Computed values

Fe4O5 in Cmcm / HSE06 (remark: not the ground state) / calculated band gap: 0.00 eV
ZrTi2W in P4/mmm / PET-MAD-S 1.6 (machine-learned potential) / Hill shear modulus: 20.77 GPa / E$_{Hill}$: 58.59 GPa / elastic stiffness coefficient c$_{11}$: 146.2 GPa / elastic stiffness coefficient c$_{12}$: 103.2 GPa / elastic stiffness coefficient c$_{13}$: 96.73 GPa / elastic stiffness coefficient c$_{33}$: 114.7 GPa
SO3 in P21/c, +6.75% shear strain between [001] and [010] / DD-r²SCANH / calculated smallest valence-to-conduction band gap at the same k-point: 10.17 eV / median energy of optical excitations: 16.12 eV
RbMg4Sb3 in P4/mmm / PBEsol+D3(BJ) / calculated band gap: 0.83 eV
VNbO$_{4}$ in Cmm2, parallel spins / LDA+U (remark: doubtful: the cell isn't fully relaxed) / net spin moment: 0.32 Bohr magnetons per atom
C$_{18}$H$_{16}$Cl$_{2}$N$_{4}$Pd in P$\bar{1}$ / rVV10 (remark: doubtful) / electron effective mass: 8.05 m_0
TaMoRh8 in Cmmm, +2% biaxial strain in the (001) plane / r2SCAN / volume: 14.5 Å³ per atom
Ca2Y3LuO8 in Cm / r2SCAN / volume: 13.9 Å³ per atom
beta-cristobalite SiO2 in I-42d, -2.4% biaxial strain in the (100) plane / SCAN+rVV10 / volume: 13.9 Å³ per atom [lab value: unstrained SiO2 (P3221): volume 12.56 Å³/atom (diffraction)]
ScCr$_{2}$Si$_{2}$ in I4/mmm / MACE-MPA-0 (machine-learned potential) (remark: not the ground state; without LO-TO splitting) / highest Γ-point phonon frequency: 395 cm⁻¹
hexagonal lithium peroxide in P6$_{3}$/mmc, (10$\bar{1}$0) plane strained biaxially by -3% / HSE06 / lattice parameter c: 7.383 Å / mass density: 2.490 g/cm^3 / mean nearest-neighbor separation: 1.748 Å / d$_{min}$(Li–first shell): 1.929 Å / longest Li bond length in the first coordination shell: 2.156 Å / lattice strain perpendicular to the (10$\bar{1}$0) planes: 1.378 % [lab value: unstrained LiO (hexagonal, P63/mmc): density 2.36 g/cm³; unstrained LiO (P63/mmc): a = 3.164, c = 7.724 Å (diffraction)]
Cd$_{3}$SnS$_{3}$Se in P4/mmm / PET-MAD-S 1.6 (machine-learned potential) / volume: 21.8 Å³ per atom
Cu2CdSiTe4 in Ama2, +4.5% shear strain between [100] and [010] / r2SCAN (remark: doubtful) / electron effective mass: 0.27 m_0
Sr2Pd4As3 in I-4m2 / PBEsol / DOS within ~0.2 eV of E$_{F}$: 0.462 states/eV per atom
Rh$_{3}$Ni$_{3}$Ru$_{2}$Al$_{8}$ in P4/mmm, (001) plane strained biaxially by -0.5% / LDA / DOS within ~0.4 eV of E$_{F}$: 0.350 states/eV per atom
Pd$_{7}$Ni$_{2}$Sn$_{2}$Sb in P$\bar{3}$m1 / PBEsol / mass density: 11.15 g/cm^3 / mean nearest-neighbor separation: 2.666 Å / cell parameter a: 4.404 Å / lattice parameter c: 10.83 Å / average distance from the Pd site to its first coordination shell: 2.825 Å
InGa$_{3}$BSb$_{5}$ in R3m / HSE06 / calculated band gap: 0.00 eV
WMo2CrC4 in Imm2, Imm2 order with 67% unlike pairs / r2SCAN / volume: 9.9 Å³ per atom
MgIrSn$_{2}$ in Cmcm, ε_[001] = +1.5%, uniaxial / LDA / calculated band gap: 0.00 eV
TaGeNi12Ga2 in I4/mmm, -4.5% biaxial strain in the (001) plane / r2SCAN / lattice strain perpendicular to the (001) planes: 5.644 %
InB$_{3}$N$_{2}$P$_{2}$ in Pmm2, (010) plane strained biaxially by +3% / HSEsol / threshold energy for strong absorption (10 per micrometer): 1.215 eV / reflectance at 589 nm: 32.89 % / 589 nm refractive index: 3.083 / optical constant k at λ = 589 nm: 1.305 / 193 nm refractive index: 2.338 / optical constant k at λ = 193 nm: 0.660
α-TeVO$_{4}$ in P2$_{1}$/c, (100) plane strained biaxially by +1.5% / PET-OMat-S+D3(BJ) (machine-learned potential) / volume: 13.0 Å³ per atom [lab value: unstrained TeVO4 (P21/c): volume 13.41 Å³/atom (diffraction)]
TiCo$_{4}$Ge$_{3}$ in I4/mmm / rMS-RPBEl / net spin moment: 0.47 Bohr magnetons per atom
Ir$_{2}$Pt$_{7}$ in P$\bar{3}$1m / PBEsol / ΔH$_{f}$: 0.05 eV atom⁻¹
Hf$_{2}$InSi$_{2}$ in Immm / PET-OMat-S (machine-learned potential) / frequency of the lowest Γ-point optical mode (negative values denote imaginary frequencies): 60.29 cm⁻¹
FeRhNi$_{2}$ in P4/mmm / PBEsol (remark: without LO-TO splitting) / highest Γ-point phonon frequency: 268 cm⁻¹
Cd$_{6}$S$_{5}$Te in R3 / GLLB-SC / electron effective mass: 0.15 m_0
YPdGa in P$\bar{6}$2m, (0001) plane strained biaxially by -1.6% / r²SCAN-L / volume: 19.4 Å³ per atom
Ge5SnSe4Te2 in Pmm2 / rMS-RPBEl / reflectance at 589 nm: 57.79 % / 589 nm refractive index: 4.355 / optical constant k at λ = 589 nm: 3.549 / 193 nm refractive index: 0.786 / optical constant k at λ = 193 nm: 2.092
Y$_{2}$Hf$_{2}$Rh$_{3}$ in R$\bar{3}$m / TM (remark: doubtful: it includes the strain energy of another functional's geometry) / ΔH$_{f}$: -0.71 eV atom⁻¹
FeNi$_{2}$Au in R$\bar{3}$m, (0001) plane strained biaxially by +0.75% / EAM (force field) / E$_{strained}$ − E$_{unstrained}$: 0.931 meV per atom / direction-averaged in-plane stress σ$_{ip}$ (positive for tension): 1.515 GPa
Pt$_{2}$CuSi in Fmmm / PBEsol / ΔH$_{f}$: -0.46 eV atom⁻¹